Calculated properties

formula & symmetry & system & measured & theory & remark & result \\
\hline
Sc6Al2NO & Fm-3m & - & - & PBEsol & without LO-TO splitting & highest-frequency Γ mode without LO–TO splitting 535 1/cm \\
hexagonal AuLa$_2$Si$_3$ & P-6m2 & - & - & HSE06 & - & theoretical E$_g$ 0.0 eV \\
trigonal Cd$_3$MgS$_4$ & P3m1 & - & - & HSE06 & - & V/N 25 Å^3/atom \\
trigonal ZrKCsF$_6$ & P312 & - & - & optB88-vdW & - & V/N 23 Å^3/atom \\
monoclinic RuCo$_2$VTa$_2$ & C2/m & - & - & r2SCAN & - & V/N 14 Å^3/atom \\
cubic Fe$_5$Hf & F-43m & - & - & r2SCAN+SOC & - & total magnetic moment per atom 2.0 μB/atom \\
Li4CaP2 & R-3m & - & - & HSE06 & - & theoretical E$_g$ 1.7 eV \\
tetragonal CoRuHf$_4$ & I422 & - & - & SOGGA & - & V/N 18 Å^3/atom \\
cubic Ir$_3$Cr & Pm-3m & - & - & optB86b-vdW & - & V/N 14 Å^3/atom \\
trigonal Ca$_2$SrP$_2$ & P-3m1 & - & - & mBEEF & - & CBM effective mass 0.81 m_0 \\
monoclinic MnSbO$_2$I & P2$_1$/m & - & - & PBEsol & not the ground state & wavenumber of the lowest-lying optical phonon at the Brillouin zone centre (negative if imaginary) 50.71 1/cm \\
tetragonal V$_3$Ta$_3$N$_4$ & P4mm & - & - & PET-OMat-S (machine-learned potential) & - & V/N 11 Å^3/atom \\
CdAg & P4/nmm & on the lattice of AuAg & unstrained CdAg (Pm-3m): band gap = 0 eV (metallic, no gap) & HSE06 & - & theoretical E$_g$ 0.0 eV \\
orthorhombic AlIn$_2$YN$_4$ & Cmmm & - & - & WC & - & CBM effective mass 0.12 m_0 \\
monoclinic AlPt & C2/m & - & AlPt (P213): band gap = 0 eV (a metal, no gap) & HISS & - & theoretical E$_g$ 0.0 eV \\
monoclinic RhClI$_2$ & C2/m & - & - & rVV10 & - & formation enthalpy -0.7 eV/atom \\